Q: What does r2SCAN+rVV10 give for MgSbTe in P3m1?
A: The volume is 27.6 Å³ per atom.

Task: estimate the r2SCAN+rVV10 result for Ag₂Be₂SnS₅ (silver beryllium tin sulfide) in C2, monoclinic.
Answer: volume 19.3 Å³ per atom

Q: What does r2SCAN give for ZrSn₂O₆ (zirconium tin oxide) in Pbcn, orthorhombic?
A: The volume is 12.1 Å³ per atom.

Task: estimate the r2SCAN result for Mn4Zn3Ga2 in I4/mmm.
Answer: volume 14.6 Å³ per atom

Task: estimate the r2SCAN+rVV10 result for Sn₃SbAs in R3̄m, rhombohedral (NM calculation).
Answer: volume 27.0 Å³ per atom

Q: What does r2SCAN give for MoCrAl4 in Pmmm (no spin)?
A: The volume is 14.3 Å³ per atom.

Q: What does HSE06+D3 give for Cu2SiO3(SeO3) in P-1?
A: The volume is 13.0 Å³ per atom.

Q: What does r2SCAN give for Ba₃ZnP₃ (barium zinc phosphide) in P1, triclinic (NM calculation)?
A: The volume is 28.9 Å³ per atom.

Task: estimate the r2SCAN+rVV10 result for Zn₃Sb₂P₄ in P1̄, triclinic.
Answer: volume 22.9 Å³ per atom

Task: estimate the r2SCAN+U result for Li2FeCrO4 in I-4m2.
Answer: volume 8.7 Å³ per atom

Task: estimate the r2SCAN result for LiCo₂Al intermetallic in I4/mmm, tetragonal.
Answer: volume 11.7 Å³ per atom

As measured, CuSiO3 (R-3) has a volume of 15.50 Å³/atom (diffraction).
Task: estimate the r2SCAN+U result for CuSiO3 in Pmma.
Answer: volume 11.6 Å³ per atom